{"compound": "B2 Co2 Mn1 Ni1", "space_group": "Cm, no. 8", "method": "PET-OMat-S (machine-learned potential)", "volume [Å³/atom]": 9}
{"compound": "LaTaO4 (lanthanum tantalate)", "space_group": "Cmc21, no. 36", "system": "+0.5% equibiaxial strain in (001)", "method": "DFT (LDA)", "volume [Å³/atom]": 13, "lab value": "unstrained LaTaO4 (Cmc21): volume = 13.72 Å³/atom (diffraction)"}
{"compound": "C7 Nb1 Ta6", "space_group": "R-3m, no. 166", "system": "+1% equibiaxial strain in (0001)", "method": "PET-MAD-S 1.6 (machine-learned potential)", "volume [Å³/atom]": 11}
{"compound": "Ag1 Ga2 Ni1", "space_group": "Amm2, no. 38", "method": "DFT-PBE", "volume [Å³/atom]": 17}
{"compound": "FeCo2Mn", "space_group": "P4mm", "method": "DFT-PBE", "remark": "doubtful", "volume [Å³/atom]": 11}
{"compound": "B1 La1 N1 Ni1", "space_group": "P4/nmm, no. 129", "system": "+1.6% equibiaxial strain in (110)", "method": "DFT-PBEsol", "volume [Å³/atom]": 13, "lab value": "unstrained B1 La1 N1 Ni1 (P4/nmm): volume = 13.29 Å³/atom (diffraction)"}
{"compound": "Ti2GeSiO8", "space_group": "C2/m", "method": "rigid-ion Morse (force field)", "volume [Å³/atom]": 10}
{"compound": "Hf2TiTaSi4", "space_group": "Pmmm", "system": "at 12 GPa", "method": "MACE-MPA-0 (machine-learned potential)", "volume [Å³/atom]": 15}
{"compound": "Ga3NAs2", "space_group": "I-4m2", "method": "DFT-PBE", "volume [Å³/atom]": 19}
{"compound": "Ba2HfO4", "space_group": "I4/mmm", "method": "DFT-PBEsol", "volume [Å³/atom]": 17}
{"compound": "VNbC2", "space_group": "Fd-3m", "method": "PET-OMat-S (machine-learned potential)", "volume [Å³/atom]": 10}
{"compound": "BiTe", "space_group": "Fm-3m", "method": "DFT (LDA)", "volume [Å³/atom]": 32, "lab value": "volume = 33.85 Å³/atom (diffraction)"}
{"compound": "zinc-blende InP", "space_group": "F-43m", "system": "+1% biaxial strain in the (001) plane", "method": "PET-OMat-S+D3(BJ) (machine-learned potential)", "volume [Å³/atom]": 26, "lab value": "unstrained InP (F-43m): volume = 25.03 Å³/atom (diffraction)"}
{"compound": "EuGa4", "space_group": "I4/mmm", "method": "DFT-PBE", "volume [Å³/atom]": 21, "lab value": "volume = 20.94 Å³/atom (diffraction)"}
{"compound": "Ir1 Si8 Ti4 W3", "space_group": "Pm, no. 6", "system": "pressurized to 12 GPa", "method": "DFT (LDA)", "volume [Å³/atom]": 13}
{"compound": "Cd4 P2 Se1", "space_group": "P-6m2, no. 187", "method": "PET-OMAD-S (machine-learned potential)", "volume [Å³/atom]": 27}
{"compound": "CaH2 (calcium hydride)", "space_group": "Fm-3m, no. 225", "method": "DFT-PBEsol", "volume [Å³/atom]": 13, "lab value": "CaH2 (Pnma): volume = 12.23 Å³/atom (293 K, diffraction)"}
{"compound": "AlGaAs2", "space_group": "Pmn21", "method": "GFN1-xTB (tight binding)", "volume [Å³/atom]": 23}
{"compound": "CuBiF4", "space_group": "R-3m", "system": "at 5 GPa", "method": "DFT-r2SCAN", "volume [Å³/atom]": 13}
{"compound": "ordered MoS1.5Te0.5", "space_group": "Imm2, no. 44", "system": "uniaxial [100] strain of -0.8%", "method": "PBE+D3(BJ)", "volume [Å³/atom]": 19}
{"compound": "Ag1 Cu1 S3 Zr1", "space_group": "Cmcm, no. 63", "method": "PET-OMat-S (machine-learned potential)", "volume [Å³/atom]": 19}
{"compound": "In2 Na1 Sr1", "space_group": "Fm-3m, no. 225", "system": "uniaxial [110] strain of -0.8%", "method": "DFT-PBE", "volume [Å³/atom]": 31}
{"compound": "ordered NbAs0.5P0.5", "space_group": "Pc, no. 7", "method": "PET-OMAD-S+D3(BJ) (machine-learned potential)", "volume [Å³/atom]": 16}
{"compound": "Nb3CoNi4Si4", "space_group": "Pm", "method": "DFT-r2SCAN", "volume [Å³/atom]": 13}